Calculated properties

chalcopyrite CuAlS2 [I-42d] | PBEsol, at 300 K with vibrations | mean atomic volume at T = 300 K from the PBEsol functional with lattice vibrations: 18.22 Å^3/atom [experiment: volume = 18.57 Å³/atom (diffraction)]
alpha-GeTe | PBEsol, at 300 K with vibrations | mean atomic volume at T = 300 K from the PBEsol functional with lattice vibrations: 26.49 Å^3/atom [experiment: GeTe (Fm-3m): volume = 27.27 Å³/atom (diffraction)]
Cr2TeO6 [P4_2/mnm] | PBEsol, at 300 K with vibrations | mean atomic volume at T = 300 K from the PBEsol functional with lattice vibrations: 10.43 Å^3/atom [experiment: volume = 10.35 Å³/atom (diffraction)]
coesite (SiO2) | PBEsol, at 300 K with vibrations | mean atomic volume at T = 300 K from the PBEsol functional with lattice vibrations: 11.66 Å^3/atom [experiment: volume = 11.45 Å³/atom (diffraction)]
VMnGa5 [Cmmm] | PBEsol, at 300 K with vibrations | mean atomic volume at T = 300 K from the PBEsol functional with lattice vibrations: 14.72 Å^3/atom
Cu2SiS3 [P2_1/c] | PBEsol, at 300 K with vibrations | mean atomic volume at T = 300 K from the PBEsol functional with lattice vibrations: 18.04 Å^3/atom